Simulation summary

Hg2CuTi-type Ti₂CoSi was studied in LDA (VWN), where its theoretical band-gap energy equals 0.00 eV.
BiAuPdSn (space group P3m1, #156) was studied in r²SCAN, where its near-Fermi-level density of states (DOS, window half-width ≈ 0.2 eV) equals 0.397 states/eV per atom and its Fermi velocity averaged over the Fermi surface equals 9.498 10⁵ m/s.
Si2CGe (space group Cm) (-2.4% biaxial strain in the (010) plane) was studied in AM05, where its near-Fermi-level density of states (DOS, window half-width ≈ 0.2 eV) equals 0.112 states/eV per atom.
Experiment gives unstrained GeO2 (P3121) a volume of 13.54 Å³/atom (298 K, diffraction). Within MACE-MPA-0 (machine-learned potential), alpha-quartz GeO₂ (space group P3₁21, #152) (uniaxial strain ∥ [112̄0]: +1.5%) is found to have a volume of 14.5 A^3/atom.